Crystal & Symmetry & System & experiment & Method & Remark & Result \\
\hline
CsKH2F4 & #97 & biaxial ε_∥ = +1.6%, (001) plane & - & PBEsol & - & lattice strain perpendicular to the (001) planes -1.108 % \\
MgGeC2N4 & #12 & - & - & PBE & - & ρ 2.959 g/cm^3; average distance from each atom to its closest neighbor 1.502 angstrom; unit-cell edge length a 9.853 angstrom; b 3.416 angstrom; lattice parameter c 6.024 angstrom; β (conventional cell) 101.5 ° \\
MnS & #194 & [1-100], [0001] shear strain component = +3.38% & unstrained MnS (α, Fm-3m): ordered moment 5 μB (for Mn, 4.2 K) & r2SCAN & - & largest atomic spin magnetic moment 4.228 μB \\
C15 ThRu2 & - & +2% (001) biaxial strain, out-of-plane dimension fixed & - & AM05 & - & N(E) within ~0.2 eV of E_F 1.269 states/eV per atom \\
CuSn3O4 & - & two-dimensional (2D) nanosheet, +1.5% in-plane uniaxial strain perpendicular to the shortest lattice vector & - & PBEsol+D3 & doubtful & work function 4.6 eV \\
Mg2CdZnO4 & #6 & biaxial ε_∥ = -0.8%, (001) plane & - & PBE & - & cell volume per atom 13 Å³/atom \\
Y4Sc3AlN8 & P2/m & - & - & PET-OMat-S (machine-learned potential) & - & E_form -1.7 eV per atom \\
Tb5Fe19B6 & #191 & - & - & PBE & - & E_form -0.3 eV per atom \\
spinel Si3N4 & - & - & Si3N4 (P63/m): volume 10.39 Å³/atom (200 K, diffraction) & GFN1-xTB (tight binding) & - & cell volume per atom 9 Å³/atom \\
Ta5C2N3 & #166 & at p = 8 GPa & - & PBEsol & - & N(E) within ~0.2 eV of E_F 0.370 states/eV per atom \\
AuAg2In3 & Amm2 & - & - & WC & - & E_form 0.0 eV per atom \\
ScGe2SbTe5 & #156 & ε_[1-100] = -1.6%, uniaxial & - & rev-vdW-DF2 & - & calculated direct band gap 0.383 eV \\
PdCoOS & #160 & biaxial ε_∥ = -1%, (11-20) plane & - & PBEsol & - & cell volume per atom 12 Å³/atom \\
MgZnO2 & #164 & ε_[11-20] = -2.4%, uniaxial & - & LDA & - & harmonic average of the effective mass of holes over crystal directions 1.163 m_0 \\
YInN2 & #12 & - & - & PBE & doubtful & harmonic average of the effective mass of holes over crystal directions 0.515 m_0 \\
LiFeS2O8 & #12 & at p = 4 GPa & - & PBE+U & - & magnetic moment per atom 0.4 Bohr magnetons per atom \\
TlI & Fm-3m & - & TlI (Cmcm): density 7098 kg/m³ (288 K) & r2SCAN+rVV10 & - & ρ 6.504 g/cm^3; average distance from each atom to its closest neighbor 3.484 angstrom; unit-cell edge length a 6.968 angstrom; closest interatomic contact involving thallium 3.484 angstrom \\
SiTi & #225 & biaxial ε_∥ = -1%, (001) plane & - & r2SCAN & - & lowest Γ-point phonon frequency excluding acoustic modes (imaginary reported as negative) 393.0 cm⁻¹ \\
NbMoN2 & P-3m1 & at 5 GPa & - & r2SCAN & - & relative volume change -1.415 % \\
orthorhombic W2C & - & - & - & r2SCAN & - & N(E) within ~0.4 eV of E_F 0.456 states/eV per atom \\
GaAlAsP & #6 & ε_[010] = -4.5%, uniaxial & - & PBEsol & - & conduction-band effective mass 0.31 m_0 \\
Ta3WMo3 & #160 & biaxial ε_∥ = -2.25%, (0001) plane & - & PBEsol & - & calculated VBM–CBM gap 0.0 eV \\
SrAl2HfO6 & #155 & - & - & LDA & doubtful: it includes the strain energy of another functional's geometry & E_form -3.4 eV per atom \\
Cd4S3Se & #156 & - & - & PBEsol & - & ρ 5.059 g/cm^3; average distance from each atom to its closest neighbor 2.539 angstrom; unit-cell edge length a 4.171 angstrom; lattice parameter c 13.62 angstrom; ⟨d⟩ from the Cd site to its 4 NNs 2.554 angstrom \\